First-principles data

We ran TASK on Pb_{Tl} (site 1 of 2) in KNaTl₂Br₄ (No. 10) (substitution level 1/8) and found that its calculated widest gap in the density of states around EF is 2.270 eV and its calculated highest occupied to lowest unoccupied eigenvalue gap is 1.736 eV.

When a neutral Te vacancy (next to 3 Mg and 1 Zn) in MgZn2Se2Te (P3m1) (48-atom cell) is calculated with hybrid DFT (HSE06), the calculated widest gap in the density of states around EF is 1.190 eV and the calculated highest occupied to lowest unoccupied eigenvalue gap is 1.190 eV.

When neutral Vac_{As} (site 6 of 6) in In₆GaPAs₆ (No. 44) (cell size N_atoms = 28) is calculated with hybrid DFT (HSE06), the calculated widest gap in the density of states around EF is 0.409 eV and the calculated highest occupied to lowest unoccupied eigenvalue gap is 0.000 eV.

We ran hybrid DFT (HSE06) on O_{F} in Rb₂ScAgF₆ (No. 139) (substitution level 1/18) and found that its calculated widest gap in the density of states around EF is 3.383 eV, its calculated highest occupied to lowest unoccupied eigenvalue gap is 1.345 eV, its total spin magnetic moment of the cell is 1 Bohr magnetons and its max. atomic spin moment ms is 0.510 Bohr magnetons.

When I substituting for S in Cu2ZnSiS2Se2 (C2) (1 in 8) is calculated with r2SCAN50 (remark: doubtful), the calculated widest gap in the density of states around EF is 3.145 eV.

When rhombohedral LaGaO3 (R-3c) is calculated with DD-PBE0, the calculated widest gap in the density of states around EF is 5.938 eV and the calculated highest occupied to lowest unoccupied eigenvalue gap is 5.938 eV. In the lab, LaGaO3 (orthorhombic perovskite, Pnma) shows a band gap of 4.4 eV.

When I_{S} (site 3 of 3) in ordered MoS₁.₅Se₀.₅ (No. 187) (substitution level 1/18) is calculated with rVV10, the calculated widest gap in the density of states around EF is 0.353 eV and the calculated highest occupied to lowest unoccupied eigenvalue gap is 0.000 eV. As measured, MoS1.5Se0.5 (alloy, P63/mmc) has an optical gap of 1.79 eV (1 layer, photoluminescence).

We ran DFT (PBEsol) on Sc_{Zr} (site 1 of 2) in ordered Hf₀.₂₅Zr₀.₇₅O₂ (No. 21) (substitution level 1/12) (remark: doubtful: the moment doesn't fit the electron count, so bands are partly filled on this k-mesh) and found that its calculated widest gap in the density of states around EF is 3.955 eV and its calculated highest occupied to lowest unoccupied eigenvalue gap is 0.000 eV.

We ran r2SCAN+D3(BJ) on Cl_{Te} (3-fold site) in a sheet of arsenic tritelluride (doped with 4.76% chlorine) and found that its calculated widest gap in the density of states around EF is 0.823 eV and its calculated highest occupied to lowest unoccupied eigenvalue gap is 0.000 eV.

We ran DFT (r2SCAN) on neutral Liᵢ in CsVS₂O₈ (No. 147) (cell size N_atoms = 36) and found that its calculated widest gap in the density of states around EF is 2.212 eV and its calculated highest occupied to lowest unoccupied eigenvalue gap is 0.000 eV.

We ran OFR2 on Cl substituting for F (5-fold site) in Fr4TlF5 (I4) (1 in 15) and found that its calculated widest gap in the density of states around EF is 4.400 eV and its calculated highest occupied to lowest unoccupied eigenvalue gap is 4.400 eV.

We ran DFT (PBEsol) on neutral Ga_{As} (next to 2 Al and 2 Ga) in Ga₄Al₃As₇ (No. 146) (cell size N_atoms = 56) and found that its calculated widest gap in the density of states around EF is 0.686 eV and its calculated highest occupied to lowest unoccupied eigenvalue gap is 0.000 eV.

When In_{Nb} in fergusonite yttrium niobate (substitution level 1/4) is calculated with DFT (PBEsol), the calculated widest gap in the density of states around EF is 3.360 eV and the calculated highest occupied to lowest unoccupied eigenvalue gap is 0.084 eV. When undoped YNbO4 (C2/c) is measured, the band gap is 4.1 eV (powder, absorption edge and luminescence excitation).

When chalcopyrite ZnSiP2 (I-42d) is calculated with HISS, the calculated widest gap in the density of states around EF is 2.282 eV and the calculated highest occupied to lowest unoccupied eigenvalue gap is 2.282 eV. In experiments on it, the band gap is 2.13 eV (77 K, pseudodirect, possibly indirect or defect-related; E perpendicular to c, absorption).

We ran hybrid DFT (HSE06) on hexagonal cadmium selenide and found that its calculated widest gap in the density of states around EF is 1.573 eV and its calculated highest occupied to lowest unoccupied eigenvalue gap is 1.573 eV. In the lab, it shows a band gap of 1.74 eV (hexagonal).

When Cd substituting for Tl (next to 3 F and 3 O) in Tl3TeO3F3 (R3) (1 in 9) is calculated with DFT (r2SCAN), the calculated widest gap in the density of states around EF is 0.958 eV and the calculated highest occupied to lowest unoccupied eigenvalue gap is 0.697 eV.

We ran hybrid DFT (HSE06) on P_{S} (site 1 of 4) in Zn₇S₄Se₃ (No. 160) (doped with 8.33% phosphorus) and found that its calculated widest gap in the density of states around EF is 2.512 eV and its calculated highest occupied to lowest unoccupied eigenvalue gap is 0.000 eV.

We ran hybrid DFT (HSE06) on neutral Vac_{S} in ordered CdS₀.₈Se₀.₂ (No. 82) (cell size N_atoms = 30) and found that its calculated widest gap in the density of states around EF is 2.292 eV and its calculated highest occupied to lowest unoccupied eigenvalue gap is 2.292 eV.

We ran r2SCAN+D3(BJ)-ATM on As_{O} (site 1 of 3) in tantala (No. 59) (doped with 5% arsenic) and found that its calculated widest gap in the density of states around EF is 1.014 eV and its calculated highest occupied to lowest unoccupied eigenvalue gap is 1.014 eV. In the lab, undoped Ta2O5 (phase not stated) shows a band gap of 4.2 eV (300 K).

We ran hybrid DFT (HSE06) on palladium(II) sulfate (No. 15) and found that its calculated widest gap in the density of states around EF is 3.243 eV and its calculated highest occupied to lowest unoccupied eigenvalue gap is 3.243 eV.

When neutral Vac_{Y} in YMnGeO₅ (No. 2) (cell size N_atoms = 32) is calculated with hybrid DFT (HSE06), the calculated widest gap in the density of states around EF is 0.861 eV, the calculated highest occupied to lowest unoccupied eigenvalue gap is 0.844 eV, the total spin magnetic moment of the cell is 1 Bohr magnetons and the max. atomic spin moment ms is 3.370 Bohr magnetons.

When Li_{Zr} in c-zirconium(IV) nitride (No. 220) (substitution level 1/12) is calculated with r2SCAN+rVV10 (remark: doubtful: the cell isn't fully relaxed), the calculated widest gap in the density of states around EF is 1.338 eV and the calculated highest occupied to lowest unoccupied eigenvalue gap is 0.000 eV. As measured, undoped Zr3N4 (cubic Th3P4 type, I-43d) has a band gap of 1.6 eV (direct; spectroscopy combined with theory, soft X-ray spectroscopy).

We ran DD-RSH-CAM on neutral Vac_{Na} (site 3 of 4) in sodium orthotitanate (No. 2) (cell size N_atoms = 36) and found that its calculated widest gap in the density of states around EF is 3.721 eV, its calculated highest occupied to lowest unoccupied eigenvalue gap is 2.962 eV, its total spin magnetic moment of the cell is 1 Bohr magnetons and its max. atomic spin moment ms is 0.784 Bohr magnetons.

We ran vdW-DF-cx on K2NiF4-type C2S and found that its calculated widest gap in the density of states around EF is 4.343 eV and its calculated highest occupied to lowest unoccupied eigenvalue gap is 4.343 eV.

When IGZO (No. 160) is calculated with PBE0-1/3, the calculated widest gap in the density of states around EF is 4.679 eV and the calculated highest occupied to lowest unoccupied eigenvalue gap is 4.679 eV. As measured, InGaZnO4 (R-3m) has a band gap of 3.27 eV (powder, optical gap).

When a neutral H interstitial in MnV2ZrO6 (R3) (40-atom cell) is calculated with HISS (remark: doubtful), the calculated widest gap in the density of states around EF is 1.890 eV.

When Zn_{W} (site 2 of 2) in γ-tungsten(VI) oxide (substitution level 1/8) is calculated with hybrid DFT (HSE06) (remark: doubtful), the calculated widest gap in the density of states around EF is 0.997 eV. Measurements on undoped WO3 (monoclinic, P21/c) find a band gap of 2.8 eV.

When MgHgZn4S6 (P3m1) is calculated with hybrid DFT (HSE06), the calculated widest gap in the density of states around EF is 2.055 eV and the calculated highest occupied to lowest unoccupied eigenvalue gap is 2.055 eV.

When Au substituting for Si in SiN2 (Pa-3) (1 in 8) is calculated with DD-RSH-CAM, the calculated widest gap in the density of states around EF is 2.693 eV, the total spin magnetic moment of the cell is 1 Bohr magnetons and the max. atomic spin moment ms is 0.310 Bohr magnetons.

When neutral Rbᵢ in Rb₃NbSe₃Te (No. 160) (cell size N_atoms = 32) is calculated with hybrid DFT (HSE06), the calculated widest gap in the density of states around EF is 2.007 eV, the total spin magnetic moment of the cell is 1 Bohr magnetons and the max. atomic spin moment ms is 0.403 Bohr magnetons.

When rock-salt zinc(II) oxide (No. 225) is calculated with hybrid DFT (HSE06), the calculated widest gap in the density of states around EF is 2.732 eV and the calculated highest occupied to lowest unoccupied eigenvalue gap is 2.732 eV. Measurements on ZnO (phase not stated) find a band gap of 3.2 eV (near room temperature).

We ran HISS on neutral Vac_{C} in sodium thiocarbonate (No. 15) (cell size N_atoms = 36) and found that its calculated widest gap in the density of states around EF is 2.417 eV and its calculated highest occupied to lowest unoccupied eigenvalue gap is 2.417 eV.